With optPBE-vdW, we obtain for Sb4Se3 [R-3m] (uniaxial [1-100] strain of -2%) (remark: without LO-TO splitting) a highest optical phonon frequency at Γ of 189 cm⁻¹.
Calculations on Rb2ZrCl2Br4 [C2/m] (+2% axial strain along [010] at fixed cross-section) with DFT-PBEsol (remark: without LO-TO splitting) yield a highest optical phonon frequency at Γ of 305 cm⁻¹.
Calculations on zinc-blende ZnTe (+1.5% [001]/[110] shear strain) with DFT-r2SCAN (remark: without LO-TO splitting) yield a highest optical phonon frequency at Γ of 178 cm⁻¹. In experiments on unstrained ZnTe (zinc blende, F-43m), the highest zone-centre phonon is 177 cm⁻¹ (single crystal, 300 K, off-resonance Raman).
Calculations on ScGaAl2N4 [Cmmm] (at 8 GPa) with DFT-r2SCAN (remark: without LO-TO splitting) yield a highest optical phonon frequency at Γ of 793 cm⁻¹.
With GFN1-xTB (tight binding), we obtain for InGa2Al3As6 [P3m1] (+4.5% biaxial strain in the (0001) plane) (remark: without LO-TO splitting) a highest optical phonon frequency at Γ of 337 cm⁻¹.
With DFT-HSE06, we obtain for TiIr5 [Cmmm] (remark: without LO-TO splitting) a highest optical phonon frequency at Γ of 269 cm⁻¹.
Calculations on Hf2PtS4Se2 [P3m1] with HSE06+D3(BJ) (remark: without LO-TO splitting) yield a highest optical phonon frequency at Γ of 347 cm⁻¹.
With DFT-PBEsol, we obtain for VGe2W3 [P4/mmm] (remark: without LO-TO splitting) a highest optical phonon frequency at Γ of 326 cm⁻¹.
With DFT-PBEsol, we obtain for Sr3Zn3BiAs2H3 [R3] (at 5 GPa) (remark: without LO-TO splitting) a highest optical phonon frequency at Γ of 1274 cm⁻¹.
Calculations on Ti2AuNi3Al2 [P-4m2] with MACE-MPA-0 (machine-learned potential) (remark: without LO-TO splitting) yield a highest optical phonon frequency at Γ of 295 cm⁻¹.
Calculations on AgGaSe2 [P-4m2] (uniaxial [110] strain of +2.4%) with DFT-PBEsol (remark: without LO-TO splitting) yield a highest optical phonon frequency at Γ of 256 cm⁻¹. Measurements on unstrained AgGaSe2 (I-42d) find a highest zone-centre phonon of 252.1 cm⁻¹ (polarised infrared spectroscopy).
Calculations on Cs2PbSe2O8 [R-3m] (using the Rb2PbSe2O8 cell parameters) with DFT-r2SCAN (remark: without LO-TO splitting) yield a highest optical phonon frequency at Γ of 929 cm⁻¹.
With DFT-PBEsol, we obtain for Nb3Co2Cu [P-3m1] (+2% axial strain along [11-20] at fixed cross-section) (remark: without LO-TO splitting) a highest optical phonon frequency at Γ of 255 cm⁻¹.
Calculations on TaAlC2 [P4/mmm] (using the HfAlC2 cell parameters) with SevenNet-0 (machine-learned potential) (remark: without LO-TO splitting) yield a highest optical phonon frequency at Γ of 673 cm⁻¹.
Calculations on BaCuSn3 [I4mm] with DFT-HSE06 (remark: without LO-TO splitting) yield a highest optical phonon frequency at Γ of 166 cm⁻¹.
Calculations on Ga5AlPBi5 [P3m1] with DFT-PBEsol (remark: without LO-TO splitting) yield a highest optical phonon frequency at Γ of 317 cm⁻¹.